[PBEsol+U] LiLaVO4 in P4/nmm, spins ferromagnetic (remark: doubtful: it relaxed to a cell whose proportions differ from the given one's by over 8%): V/N = 11.6 Å3/atom
[PBE0] ScInAl2O6 in R3: computed minimum direct energy gap = 6.275 eV
[DFT (PBEsol)] brookite TiO2 in Pbca, +2.4% biaxial strain in the (001) plane: lattice constant a = 5.254 Å, unit-cell edge length b = 9.405 Å, length of lattice vector c = 5.318 Å, ρ = 4.037 g/cm³, mean nearest-neighbour (NN) spacing = 1.904 Å, distance from oxygen to the closest atom in its first coordination shell = 1.880 Å; vs lab value: TiO2 (Pbca): a = 5.138 Å (single crystal, 298 K, single-crystal X-ray diffraction, on the paper's own axes); unstrained TiO2 (brookite, Pbca): density = 4.1 g/cm³ (specific gravity)
[DFT (PBEsol)] cubic pyrochlore Cd2Re2O7: V/N = 12.3 Å3/atom; vs lab value: volume = 12.13 Å³/atom (diffraction)
[PET-MAD-S 1.6+D3(BJ) (machine-learned potential)] Ag6Cr2O8BrCl in P4mm: V/N = 15.9 Å3/atom
[RPBE] D03 Fe3Ge: V/N = 12.1 Å3/atom; vs lab value: Fe3Ge (P63/mmc): volume = 12.21 Å³/atom (diffraction)
[DFT (PBEsol)] HfTaSi2 in R-3m, +1% uniaxial strain parallel to [11-20]: DOS near E_F (about ±0.2 eV) = 0.543 states/eV per atom, average v_F = 4.728 10⁵ m/s, E_strain = 0.451 meV/atom, σ (uniaxial, tension positive) = 0.911 GPa
[revPBE] Fe4N in Pm-3m, +0.5% uniaxial strain parallel to [001]: computed E_gap = 0.00 eV
[DFT (PBE)] MnHfF6 in Fm-3m: ρ = 4.063 g/cm³, mean nearest-neighbour (NN) spacing = 2.027 Å, lattice constant a = 8.281 Å, ⟨d_NN⟩ (Mn site, 6-fold coordination) = 2.129 Å; vs lab value: density = 4.25 g/cm³ (X-ray density, X-ray powder diffraction)
[DFT (PBEsol)] Cd3Hg3S5Se in P3m1, biaxial ε_∥ = -2%, (0001) plane: E_strain = 6.367 meV/atom, mean in-plane normal stress in the tension-positive convention = -1.882 GPa
[PBE+D3(BJ)] antifluorite Rb2S in Fm-3m, P = 3 GPa: computed minimum direct energy gap = 2.949 eV
[DFT (PBE)] W5MoN6 in P-6m2, +1% biaxial strain in the (0001) plane: lattice constant a = 2.899 Å, length of lattice vector c = 17.30 Å, ρ = 14.49 g/cm³, mean nearest-neighbour (NN) spacing = 2.196 Å, distance from molybdenum to the closest atom in its first coordination shell = 2.247 Å, longest Mo bond length in the first coordination shell = 2.247 Å
[hybrid DFT (HSE06)] MgGeN2 in P3m1, -0.8% uniaxial strain along [0001]: computed E_gap = 1.21 eV; vs lab value: MgGeN2 (Pna21): band gap = 4.28 eV (film, optical transmittance)
[PBE0] NbO2F in Amm2: computed minimum direct energy gap = 4.281 eV; vs lab value: NbO2F (ReO3 type, Pm-3m): optical gap = 3.1 eV (diffuse reflectance)
[GLLB-SC] ordered Hf0.5Zr0.5O2 in Pc, P = 16 GPa: reciprocal of the direction-averaged inverse hole effective mass = 1.533 m_e
[RPBE] PtCo3GeS2 in R-3m: DOS near E_F (about ±0.2 eV) = 0.765 states/eV per atom, spin polarisation near the Fermi level = -14.39 %, maximum site-projected spin moment = 0.836 μB